First-principles data

Calculations on Li substituting for Cu in CuAlTe2 (I-42d) (1 in 8) with HSE06 yield a calculated largest gap near E<sub>F</sub> of 2.258 eV and a calculated HOMO-LUMO gap of 2.258 eV. As measured, undoped CuAlTe2 (I-42d) has a band gap of 2.06 eV.

With r2SCAN, we obtain for Y substituting for Ba (8-fold site) in Ba<sub>2</sub>Sc<sub>2</sub>O<sub>5</sub> (P4/mmm, #123) (1 in 8) a calculated largest gap near E<sub>F</sub> of 2.152 eV and a calculated HOMO-LUMO gap of 0.000 eV.